Computed values

At the PBE level, AuZn2Ga2 (Ccc2) shows an average DOS within approximately ±0.2 eV of the Fermi level of 0.307 states/eV per atom.

According to PBEsol, MnP-type PdSi (+1.5% biaxial strain parallel to (001)) has an average DOS within approximately ±0.2 eV of the Fermi level of 0.246 states/eV per atom.

At the PBE level, Hf4CN3 (Cmmm) shows an average DOS within approximately ±0.2 eV of the Fermi level of 0.252 states/eV per atom.

According to RPBE, ordered Zr0.5Ti0.5Ge (Pmmn) has an average DOS within approximately ±0.2 eV of the Fermi level of 0.440 states/eV per atom.

At the PBEsol level, RuNi (R-3m) shows an average DOS within approximately ±0.2 eV of the Fermi level of 1.327 states/eV per atom and an average electron speed at the Fermi level of 3.680 10⁵ m/s.

According to PBEsol, Cu (Fm-3m) has an average DOS within approximately ±0.2 eV of the Fermi level of 0.297 states/eV per atom, an average electron speed at the Fermi level of 10.95 10⁵ m/s, a polycrystalline shear modulus in the Voigt-Reuss-Hill approximation of 59.29 GPa, a Hill-averaged Young's modulus of 159.2 GPa, a C11 of 208.5 GPa and a C12 of 148.3 GPa. In the lab, it shows a shear modulus of 51.12 GPa (single crystal, 0 K, Hill average of ultrasonic pulse-echo single-crystal constants), a Young's modulus of 117 GPa (fcc), a C11 of 166.1 GPa (fcc, single crystal, 298 K, adiabatic) and a C12 of 123 GPa (fcc, single crystal, 298 K).

At the LDA level, MnFeSe2 (P-4m2) shows an average DOS within approximately ±0.2 eV of the Fermi level of 0.989 states/eV per atom, an average electron speed at the Fermi level of 2.172 10⁵ m/s, a spin polarisation near the Fermi level of -2.16 % and a max. atomic spin moment m_s of 1.596 μ_B.

At the LDA level, SbVSe4 (P-6m2) shows an average DOS within approximately ±0.2 eV of the Fermi level of 0.460 states/eV per atom, a spin polarisation near the Fermi level of -26.97 % and a max. atomic spin moment m_s of 1.132 μ_B.

At the rev-vdW-DF2 level, SnCd3Se2Te2 (P4mm) (uniaxial strain ε = -1.6% along [110]) shows an average DOS within approximately ±0.2 eV of the Fermi level of 0.269 states/eV per atom, an energy difference ΔE with respect to the unstrained lattice of 2.075 meV/atom and a uniaxial stress σ (positive in tension) of -1.493 GPa.

At the PBEsol level, a sheet of HfZrSe3Te (-0.5% biaxial strain in its plane) (remark: doubtful) shows an average DOS within approximately ±0.2 eV of the Fermi level of 0.152 states/eV per atom.

At the PBE level, SrZrNi4Si4 (P4mm) shows an average DOS within approximately ±0.2 eV of the Fermi level of 0.600 states/eV per atom.

At the GFN1-xTB (tight binding) level, NbWS4 (Cm) (+1% biaxial strain in the (100) plane) shows an average DOS within approximately ±0.2 eV of the Fermi level of 0.779 states/eV per atom and a mean in-plane stress σ_∥ (positive = tensile) of 1.743 GPa.